BaLaZr2O5 [P4/mmm] by PBEsol+U → V/N 15.0 Å³/atom
tetragonal Cu₃Sc [I4/mmm, No. 139] by DFT-LDA → V/N 13.2 Å³/atom
tetragonal In₂Pt₂Sr [I4/mmm, No. 139] by MS-B86bl → V/N 23.2 Å³/atom
rocksalt NTi by AM05 → V/N 9.3 Å³/atom; vs lab value: volume 9.49 Å³/atom (diffraction)
orthorhombic As₄Ba₂HfRh₂Ti [C222, No. 21] by r2SCAN meta-GGA → V/N 22.9 Å³/atom
tetragonal AlGa₂Hf [I4/mmm, No. 139] by DFT (PBEsol) → V/N 16.5 Å³/atom
orthorhombic GaInTe₃ [Cmc2₁, No. 36] by rVV10 → V/N 33.5 Å³/atom
orthorhombic B₂Co₃Fe [Fmm2, No. 42] by MACE-MPA-0 (machine-learned potential) → V/N 8.7 Å³/atom
SrSO4 [I41/amd] by SG4 → V/N 14.1 Å³/atom; vs lab value: SrSO4 (Pnma): volume 12.79 Å³/atom (diffraction)
monoclinic ordered Si₀.₅Ge₀.₁₂₅Sn₀.₃₇₅ [Cm, No. 8] by SevenNet-l3i5 (machine-learned potential) → V/N 25.9 Å³/atom
V6CO2 [P-31m] by DFT (PBEsol) → V/N 10.4 Å³/atom
rhombohedral ordered Sc₀.₆Al₀.₄N [R3̄m, No. 166] by PET-OMAD-S (machine-learned potential) → V/N 10.0 Å³/atom
SrCu2SiSe2Te2 [C2] by DFT (PBEsol) → V/N 24.8 Å³/atom
tetragonal AgCuS₄Tl₂ [I4̄2m, No. 121], +2.4% isotropic strain within the (001) plane by DFT (PBEsol) → V/N 23.5 Å³/atom
VNi5 [Cmmm] by HSE06 hybrid DFT → V/N 10.7 Å³/atom
Cs3ReO4 [I-42m] by DFT-LDA → V/N 21.9 Å³/atom
orthorhombic Hf₃Ni₂Ta [Fmm2, No. 42] by DFT (PBEsol) → V/N 16.6 Å³/atom
monoclinic AuPd [C2/m, No. 12] by vdW-DF-C09 → V/N 15.8 Å³/atom
α-GeTe [R3m, No. 160], -2.4% isotropic strain within the (101̄0) plane by r2SCAN meta-GGA → V/N 27.8 Å³/atom; vs lab value: unstrained GeTe (Fm-3m): volume 26.81 Å³/atom (diffraction)
orthorhombic MoSi₆Ta₂ [C222, No. 21] by r2SCAN meta-GGA → V/N 14.1 Å³/atom
trigonal BrKO₆Pd [P312, No. 149] by SevenNet-0+D3(BJ) (machine-learned potential) → V/N 15.2 Å³/atom
orthorhombic CdMg₂STe₂ [C222, No. 21] by HISS → V/N 26.8 Å³/atom
rhombohedral Al₂CO [R3̄m, No. 166] by DFT-LDA → V/N 9.6 Å³/atom
trigonal Ga₅In₃S₃Se₅ [P3m1, No. 156] by PET-MAD-S 1.6+D3(BJ) (machine-learned potential) → V/N 25.0 Å³/atom